{"formula": "Cu3Au-type HfIr3", "xc": "DFT (PBE)", "density [g/cm³]": 20.12, "mean distance to the nearest neighbour [Å]": 2.803, "lattice constant a [Å]": 3.965, "mean distance from the Ir site to its 12 nearest neighbours [Å]": 2.803, "expt.": "a = 3.933 Å"}
{"formula": "tetragonal Mg2ZrSnO6", "sg": "I4/m", "xc": "DFT (PBEsol)", "density [g/cm³]": 4.860, "mean distance to the nearest neighbour [Å]": 2.080, "lattice constant a [Å]": 5.547, "lattice constant c [Å]": 7.873, "mean distance from the Mg site to its 8 nearest neighbours [Å]": 2.555}
{"formula": "orthorhombic VNb2TaSe8", "sg": "Cmmm", "xc": "DFT (PBE)", "density [g/cm³]": 6.258, "mean distance to the nearest neighbour [Å]": 2.524, "lattice constant a [Å]": 8.893, "lattice constant b [Å]": 8.908, "lattice constant c [Å]": 7.031, "mean distance from the Se site to its 3 nearest neighbours [Å]": 2.566}
{"formula": "trigonal Al2AsBi", "sg": "P3m1", "xc": "DFT (LDA)", "density [g/cm³]": 5.269, "mean distance to the nearest neighbour [Å]": 2.541, "lattice constant a [Å]": 4.206, "lattice constant c [Å]": 13.90, "mean distance from the Bi site to its 4 nearest neighbours [Å]": 2.668}
{"formula": "monoclinic Pb3Ge", "sg": "C2/m", "xc": "DFT (PBEsol)", "density [g/cm³]": 10.59, "mean distance to the nearest neighbour [Å]": 3.092, "lattice constant a [Å]": 11.15, "lattice constant b [Å]": 10.97, "lattice constant c [Å]": 3.559, "β of the conventional cell [°]": 90.16}
{"formula": "rhombohedral ZrTaW2N4", "sg": "R-3m", "xc": "DFT (PBEsol)", "density [g/cm³]": 13.71, "mean distance to the nearest neighbour [Å]": 2.168, "lattice constant a [Å]": 3.134, "lattice constant c [Å]": 29.73, "mean distance from the W site to its 6 nearest neighbours [Å]": 2.174}
{"formula": "Mn2AlP2", "sg": "Cmmm", "xc": "DFT (PBE)", "density [g/cm³]": 4.196, "mean distance to the nearest neighbour [Å]": 2.414, "lattice constant a [Å]": 3.784, "lattice constant b [Å]": 15.35, "lattice constant c [Å]": 2.709, "mean distance from the P site to its 2 nearest neighbours [Å]": 2.381}
{"formula": "hexagonal YAgSi", "sg": "P-62m", "xc": "DFT (r2SCAN)", "density [g/cm³]": 6.226, "mean distance to the nearest neighbour [Å]": 2.778, "lattice constant a [Å]": 7.038, "lattice constant c [Å]": 4.194, "mean distance from the Si site to its 9 nearest neighbours [Å]": 2.855}
{"formula": "Ni3O2", "sg": "R-3m", "xc": "DFT (PBE)", "density [g/cm³]": 6.005, "mean distance to the nearest neighbour [Å]": 1.789, "lattice constant a [Å]": 5.837, "lattice constant c [Å]": 5.851, "mean distance from the O site to its 6 nearest neighbours [Å]": 2.363}
{"formula": "hexagonal Sb2S3", "sg": "P61", "case": "at a pressure of 2 GPa", "xc": "DFT (LDA)", "density [g/cm³]": 4.540, "mean distance to the nearest neighbour [Å]": 2.477, "mean distance from the Sb site to its first shell of neighbours [Å]": 2.638, "expt.": "Sb2S3 (black, Pnma) at ambient pressure: density 4.6 g/cm³ (298 K)"}
{"formula": "cubic Sn3As4", "sg": "P-43m", "xc": "DFT (PBE)", "density [g/cm³]": 5.391, "mean distance to the nearest neighbour [Å]": 2.686, "lattice constant a [Å]": 5.867, "mean distance from the Sn site to its 4 nearest neighbours [Å]": 2.686}
{"formula": "K2MnPI", "sg": "Ima2", "case": "spins alternating (110) planes", "xc": "DFT (PBE)", "density [g/cm³]": 2.886, "mean distance to the nearest neighbour [Å]": 2.890}
{"formula": "cubic NiIn2", "sg": "Fm-3m", "xc": "DFT (r2SCAN)", "density [g/cm³]": 8.155, "mean distance to the nearest neighbour [Å]": 2.671, "lattice constant a [Å]": 6.170, "mean distance from the Ni site to its 8 nearest neighbours [Å]": 2.671}
{"formula": "trigonal NbWS3Se", "sg": "P3m1", "xc": "PBE+D3(BJ)", "density [g/cm³]": 6.708, "mean distance to the nearest neighbour [Å]": 2.457, "lattice constant a [Å]": 3.253, "lattice constant c [Å]": 12.21, "mean distance from the Nb site to its 6 nearest neighbours [Å]": 2.509}
{"formula": "tetragonal Hf2MoTiO8", "sg": "P-4m2", "xc": "DFT (PBEsol)", "density [g/cm³]": 8.520, "mean distance to the nearest neighbour [Å]": 2.027, "lattice constant a [Å]": 3.491, "lattice constant c [Å]": 10.06, "mean distance from the Mo site to its 4 nearest neighbours [Å]": 2.034}
{"formula": "orthorhombic P2O3", "sg": "Pccn", "xc": "DFT (PBEsol)", "density [g/cm³]": 2.431, "mean distance to the nearest neighbour [Å]": 1.647, "lattice constant c [Å]": 5.006, "mean distance from the P site to its 3 nearest neighbours [Å]": 1.659, "expt.": "P2O3 (P21/m): density 2.14 g/cm³"}
{"formula": "trigonal InB2N3", "sg": "P3m1", "xc": "rev-vdW-DF2", "density [g/cm³]": 4.589, "mean distance to the nearest neighbour [Å]": 1.778, "lattice constant a [Å]": 2.648, "lattice constant c [Å]": 21.27, "mean distance from the In site to its first shell of neighbours [Å]": 2.288}
{"formula": "Ta2MoSi6", "sg": "C222", "xc": "DFT (PBE)", "density [g/cm³]": 8.054, "mean distance to the nearest neighbour [Å]": 2.567, "lattice constant a [Å]": 4.734, "lattice constant b [Å]": 8.300, "lattice constant c [Å]": 6.573, "mean distance from the Mo site to its 10 nearest neighbours [Å]": 2.681}
{"formula": "orthorhombic Pd", "sg": "Cmcm", "xc": "DFT (PBEsol)", "density [g/cm³]": 11.55, "mean distance to the nearest neighbour [Å]": 2.645, "lattice constant a [Å]": 2.645, "lattice constant b [Å]": 8.657, "lattice constant c [Å]": 2.673, "shortest distance from Pd to another atom [Å]": 2.645, "expt.": "Pd (cubic, Fm-3m): density 12 g/cm³ (293 K)"}
{"formula": "orthorhombic TaSi4C5", "sg": "Imm2", "xc": "DFT (PBEsol)", "density [g/cm³]": 5.330, "mean distance to the nearest neighbour [Å]": 1.901, "lattice constant a [Å]": 3.108, "lattice constant b [Å]": 15.96, "lattice constant c [Å]": 4.439, "mean distance from the Ta site to its 4 nearest neighbours [Å]": 2.090}
{"formula": "Au4In", "sg": "P-6m2", "xc": "DFT (PBEsol)", "density [g/cm³]": 16.62, "mean distance to the nearest neighbour [Å]": 2.874, "lattice constant a [Å]": 3.007, "lattice constant c [Å]": 23.04, "mean distance from the Au site to its 12 nearest neighbours [Å]": 2.940}
{"formula": "orthorhombic SiMoN2Cl4", "sg": "Amm2", "xc": "rev-vdW-DF2", "density [g/cm³]": 2.423, "mean distance to the nearest neighbour [Å]": 1.934, "lattice constant a [Å]": 5.670, "lattice constant b [Å]": 10.76, "lattice constant c [Å]": 6.603, "mean distance from the Cl site to its first shell of neighbours [Å]": 2.143}
{"formula": "trigonal CuZnO2", "sg": "P3m1", "xc": "DFT (PBE)", "density [g/cm³]": 5.521, "mean distance to the nearest neighbour [Å]": 1.970, "lattice constant a [Å]": 3.237, "lattice constant c [Å]": 5.335, "mean distance from the Cu site to its 4 nearest neighbours [Å]": 1.987}
{"formula": "zincblende AlP", "sg": "F-43m", "case": "uniaxial strain ∥ [110]: +1.6%", "xc": "DFT (PBEsol)", "density [g/cm³]": 2.338, "mean distance to the nearest neighbour [Å]": 2.368, "shortest distance from Al to its first shell of neighbours [Å]": 2.368, "longest distance from Al to its first shell of neighbours [Å]": 2.379, "mean transverse strain [%]": -0.428, "expt.": "unstrained AlP (cubic, F-43m): density 2.4 g/cm³ (300 K)"}